According to vdW-DF2, MgAuZn2 (100) (I4/mmm) (8.1 Å film) has a calculated band-gap energy of 0.00 eV.

At the HSE06 level, SrCu2As2 (100) (P4/nmm) (6.4 Å film) shows a calculated band-gap energy of 0.00 eV. In experiments on bulk SrCu2As2 (I4/mmm), the band gap is 0 eV (a metal, no gap).

At the HSE12 level, CsCaMnCl6 (C2) shows a calculated band-gap energy of 2.48 eV.

According to r2SCAN, the (010) surface of PtAuAg2 (C2/m) (7.1 Å film) has a calculated band-gap energy of 0.00 eV.

At the HISS level, the (001) surface of Au6In3Sb2 (P21/c) (4.9 Å film) shows a calculated band-gap energy of 0.00 eV.

At the GW (G0W0@PBE) level, SrSnS2 (Cm) shows a calculated band-gap energy of 0.79 eV.

At the HSE06 level, the (110) surface of Mn3Co5Ni2 (P4/mmm) (5.2 Å film) (remark: not the ground state) shows a calculated band-gap energy of 0.00 eV.

At the HISS level, orthorhombic BaCu2Se2 shows a calculated band-gap energy of 2.14 eV. When it is measured, the band gap is 1.63 eV (diffuse reflectance).

At the HSEsol level, In4AlP5 (100) (I-4m2) (4.1 Å film) shows a calculated band-gap energy of 2.43 eV. When Al0.2In0.8P (P63mc) is measured, the band gap is 1.8 eV (nanostructure, 300 K, broad cathodoluminescence peak assigned to the shell).

At the HSE12 level, MgY2Sc (P4/mmm) shows a calculated band-gap energy of 0.00 eV.

According to HSE06, the (100) surface of SrCuZnGe2 (P4/nmm) (8.6 Å film) has a calculated band-gap energy of 0.00 eV.

At the r2SCAN level, W2NiP3 (100) (C2/m) (6.1 Å film) shows a calculated band-gap energy of 0.00 eV.

According to HSEsol+SOC, the (0001) surface of TaSn2 (P6422) (14.8 Å film) has a calculated band-gap energy of 0.00 eV.

According to HISS, BaIn3Bi (I4mm) has a calculated band-gap energy of 0.00 eV.

At the HSE06 level, YCo2Ga2 (100) (I4/mmm) (6.0 Å film) shows a calculated band-gap energy of 0.00 eV.

At the optPBE-vdW level, GeO2 (C2/m) shows a calculated band-gap energy of 1.86 eV. Experimentally, GeO2 (amorphous) has an optical gap of 5.63 eV.

At the B1WC level, Na9Ta2VTe12 (P3m1) shows a calculated band-gap energy of 1.31 eV.

At the PBEsol level, YMnFeSi2 (100) (I-4m2) (7.7 Å film) shows a calculated band-gap energy of 0.00 eV.

At the HISS level, MnFeAs (10-10) (P-62m) (21.4 Å film) shows a calculated band-gap energy of 0.00 eV.

At the HSE06 level, In5N4P (11-20) (R3m) (5.4 Å film) shows a calculated band-gap energy of 1.05 eV.

At the PBEsol level, the (10-10) surface of Ga3Al2SbN3As3 (P31m) (15.4 Å film) (remark: doubtful: the cells may differ in a second way, such as a distortion that only some of them made, so their differences needn't come from the stated change) shows a calculated band-gap energy of 0.53 eV.

According to HSE06, ThNF (R-3m) has a calculated band-gap energy of 3.27 eV. Measurements on it find a band gap of 3.0 eV (approximate experimental value).

At the HISS level, Mo3S2Se3Te (Cm) shows a calculated band-gap energy of 1.36 eV.

At the TM level, PtB (100) (I4/mmm) (9.5 Å film) shows a calculated band-gap energy of 0.00 eV.